Within HSEsol, Hf2TiGeO8 (Cm) (+1% biaxial strain in the (001) plane) is found to have a theoretical energy gap of 4.60 eV.
Within TPSS, perovskite-type Mn4C (Pm-3m) (remark: doubtful) is found to have a net magnetization of 0.01 Bohr magnetons per atom.
ordered RbCl0.8I0.2 (P4/mmm) was studied in PBE, where its mean atomic volume equals 39.7 Å³/atom.
As measured, NbP (I41md) has a bulk modulus of 207 GPa (synchrotron XRD in a diamond anvil cell). Within PBE, niobium phosphide (NbP) (I4_1md) is found to have a bulk modulus B of 188 GPa.
Within HSE06@PBE, an atomically thin sheet of germanium monoselenide (GeSe) (strained -2% along both in-plane axes) is found to have a conduction band minimum below the vacuum level of 3.07 eV.
Measurements on ZnGeN2 (Pna21) at ambient pressure find a highest zone-centre phonon of 785.9 cm⁻¹ (single crystal, polarized micro-Raman). Within PET-OMat-S (machine-learned potential), ZnGeN2 (R3m) (at 10 GPa) (remark: without LO-TO splitting) is found to have a maximum zone-center phonon frequency (no LO-TO splitting) of 778 cm^-1.
Within PET-OMAD-S (machine-learned potential), ordered Cd0.5Zn0.5S0.5Se0.5 (P3m1) (under biaxial strain of -2% in the (0001) plane) is found to have a mean atomic volume of 22.9 Å³/atom.
Within PBE+U, Li5Mn7O12 (C2) is found to have a heat of formation of -2.12 eV atom⁻¹.
Mg3Mn2O7 (Cmc21) was studied in r2SCAN, where its net magnetization equals 0.50 Bohr magnetons per atom.
ordered NbW0.5Mo0.5O4 (C2/m) (under biaxial strain of +0.8% in the (100) plane) was studied in PBE, where its maximum distance from Mo to its first-shell neighbors equals 2.083 Å and its lattice strain Δd/d0 of the (100) planes equals -0.939 %.
TaCr3Si4 (R3) (+2% [0001] uniaxial strain) was studied in PBEsol, where its density of states within about 0.2 eV of the Fermi energy equals 0.897 states/eV per atom, its total energy per atom referenced to zero strain equals 4.580 meV per atom and its uniaxial stress σ (positive in tension) equals 5.761 GPa.
Within r2SCAN, Ti4MoN5 (R-3m) (-3% uniaxial strain along [0001]) is found to have a density of states within about 0.2 eV of the Fermi energy of 0.424 states/eV per atom.
Within PBEsol, alpha-tin (Fd-3m) (under biaxial strain of +1.5% in the (001) plane) is found to have a density of states within about 0.2 eV of the Fermi energy of 0.083 states/eV per atom, a total energy per atom referenced to zero strain of 2.718 meV per atom and a half-trace of the in-plane stress tensor (compression negative) of 0.831 GPa.
Rb3CrBr6 (I4/mmm) was studied in PBE, where its net magnetization equals 0.30 Bohr magnetons per atom.
Al3PSb2 (I-4m2) was studied in LDA, where its mean atomic volume equals 25.6 Å³/atom.
TlMn6VO12 (C2/m) was studied in r2SCAN, where its net magnetization equals 1.15 Bohr magnetons per atom.